{"compound": "tetragonal TiNb3", "space_group": "#123", "method": "PET-MAD-S 1.6 (machine-learned potential)", "G_Hill [GPa]": 12.84, "VRH Young's modulus [GPa]": 37.14, "C11 [GPa]": 144.0, "C12 [GPa]": 106.4, "C13 [GPa]": 103.0, "C33 [GPa]": 129.4, "lab value": "Ti0.25Nb0.75 (alloy, Im-3m): Young's modulus 104 GPa (298 K, dynamic impact)"}
{"compound": "fergusonite lanthanum orthoniobate", "space_group": "#15", "system": "at 4 GPa", "method": "PET-OMAD-S (machine-learned potential)", "G_Hill [GPa]": 38.11, "VRH Young's modulus [GPa]": 103.0, "VRH Poisson's ratio": 0.351, "longitudinal wave speed cL in a polycrystal [km s⁻¹]": 5.232, "transverse acoustic velocity vT in polycrystalline form [km s⁻¹]": 2.503, "ΘD (elastic) [K]": 352.3}
{"compound": "cubic TaWTiRu", "space_group": "#216", "system": "on the lattice of TaWMoRu", "method": "MACE-MPA-0 (machine-learned potential)", "G_Hill [GPa]": 77.15, "VRH Young's modulus [GPa]": 211.1, "C11 [GPa]": 372.9, "C12 [GPa]": 214.4, "C44 [GPa]": 75.81, "VRH Poisson's ratio": 0.368}
{"compound": "B1 potassium fluoride", "method": "PET-OMAD-S (machine-learned potential)", "G_Hill [GPa]": 17.92, "VRH Young's modulus [GPa]": 45.14, "C11 [GPa]": 66.08, "C12 [GPa]": 13.95, "C44 [GPa]": 13.88, "VRH Poisson's ratio": 0.260, "lab value": "shear modulus 16 GPa, Young's modulus 41 GPa, C11 65.6 GPa (NaCl type, single crystal, 298 K), C12 14.6 GPa (single crystal, 300 K), C44 12.8 GPa (rock salt, single crystal), Poisson's ratio 0.275 (isotropic average of measured elastic constants)"}
{"compound": "epsilon-FeSi", "space_group": "P213", "system": "at 4 GPa", "method": "DFT-PBEsol", "G_Hill [GPa]": 160.5, "VRH Young's modulus [GPa]": 399.1, "C11 [GPa]": 453.9, "C12 [GPa]": 161.7, "C44 [GPa]": 170.9, "VRH Poisson's ratio": 0.243, "lab value": "FeSi (P213) at ambient pressure: shear modulus 116.5 GPa (ultrasonic interferometry with synchrotron X-rays), Young's modulus 310 GPa, C11 316.7 GPa (single crystal, 300 K), C12 112.9 GPa (single crystal, 292.8 K, ultrasonic pulse-echo), C44 139.2 GPa (single crystal, 6.5 K, ultrasonic pulse-echo)"}
{"compound": "antifluorite dilithium telluride", "method": "DFT (LDA)", "G_Hill [GPa]": 19.92, "VRH Young's modulus [GPa]": 48.81, "C11 [GPa]": 51.25, "C12 [GPa]": 18.73, "C44 [GPa]": 22.82, "VRH Poisson's ratio": 0.225}
{"compound": "tetragonal BaMg4", "space_group": "#139", "method": "MACE-MPA-0 (machine-learned potential)", "G_Hill [GPa]": 6.85, "VRH Young's modulus [GPa]": 18.70, "C11 [GPa]": 24.52, "C12 [GPa]": 22.68, "C13 [GPa]": 20.38, "C33 [GPa]": 31.30}
{"compound": "spinel cadmium aluminum oxide", "method": "DFT-PBEsol", "G_Hill [GPa]": 68.63, "VRH Young's modulus [GPa]": 183.4, "C11 [GPa]": 239.3, "C12 [GPa]": 160.4, "C44 [GPa]": 99.43}
{"compound": "α-cristobalite SiO2", "space_group": "P41212", "system": "at 3 GPa", "method": "DFT-PBEsol", "G_Hill [GPa]": 38.59, "VRH Young's modulus [GPa]": 76.67, "C11 [GPa]": 67.28, "C12 [GPa]": 12.41, "C13 [GPa]": 4.12, "lab value": "SiO2 (P41212) at ambient pressure: C12 3.8 GPa (single crystal, Brillouin scattering), C13 -4.4 GPa (single crystal, Brillouin scattering); SiO2 (P43212) at ambient pressure: C11 59.4 GPa (Brillouin scattering); SiO2 (low cristobalite, P41212) at ambient pressure: shear modulus 39.1 GPa, Young's modulus 65 GPa (296 K)"}
{"compound": "rhombohedral RbYS2", "space_group": "#166", "method": "DFT-PBEsol", "G_Hill [GPa]": 28.83, "VRH Young's modulus [GPa]": 71.69, "C11 [GPa]": 90.24, "C12 [GPa]": 24.86, "C13 [GPa]": 26.43}
{"compound": "A15 Zr3Au", "space_group": "#223", "method": "PET-OMAD-S (machine-learned potential)", "G_Hill [GPa]": 60.49, "VRH Young's modulus [GPa]": 155.0, "C11 [GPa]": 221.4, "C12 [GPa]": 66.68, "C44 [GPa]": 51.26, "VRH Poisson's ratio": 0.281}
{"compound": "Pt", "space_group": "Fm-3m", "method": "EAM (force field)", "G_Hill [GPa]": 62.15, "VRH Young's modulus [GPa]": 173.6, "C11 [GPa]": 341.9, "C12 [GPa]": 250.1, "C44 [GPa]": 76.11, "VRH Poisson's ratio": 0.397, "lab value": "shear modulus 64 GPa (approximate, depends on sample preparation), Young's modulus 171 GPa (298 K, commercially pure), C11 347 GPa (fcc), C12 254 GPa (fcc), C44 76 GPa (fcc), Poisson's ratio 0.39"}
{"compound": "Al2AsP", "space_group": "P-4m2", "method": "DFT (LDA)", "G_Hill [GPa]": 44.27, "VRH Young's modulus [GPa]": 112.7, "max. Γ phonon freq. (computed cell) [cm⁻¹]": 420.3, "VRH Poisson's ratio": 0.273, "longitudinal wave speed cL in a polycrystal [km s⁻¹]": 6.722, "transverse acoustic velocity vT in polycrystalline form [km s⁻¹]": 3.758}
{"compound": "half-Heusler TiPtSn", "space_group": "#216", "method": "DFT-PBEsol", "G_Hill [GPa]": 60.79, "VRH Young's modulus [GPa]": 160.9, "C11 [GPa]": 217.7, "C12 [GPa]": 119.3, "C44 [GPa]": 70.00}
{"compound": "cubic Rb4ClF3", "space_group": "#221", "method": "PET-OMAD-S (machine-learned potential)", "G_Hill [GPa]": 12.24, "VRH Young's modulus [GPa]": 31.35, "max. Γ phonon freq. (computed cell) [cm⁻¹]": 218.4, "alloy formation enthalpy from the Fm-3m parent compounds RbCl and RbF [meV atom⁻¹]": 88.86, "VRH Poisson's ratio": 0.280, "longitudinal wave speed cL in a polycrystal [km s⁻¹]": 3.429}
{"compound": "c-boron nitride", "method": "DFT-PBEsol", "G_Hill [GPa]": 389.7, "VRH Young's modulus [GPa]": 875.2, "C11 [GPa]": 792.9, "C12 [GPa]": 183.9, "C44 [GPa]": 459.7, "lab value": "shear modulus 409 GPa (cubic), Young's modulus 900 GPa (cubic, polycrystal, 298 K, binderless sintered, grain size 2-12 um), C11 820 GPa, C12 190 GPa, C44 480 GPa"}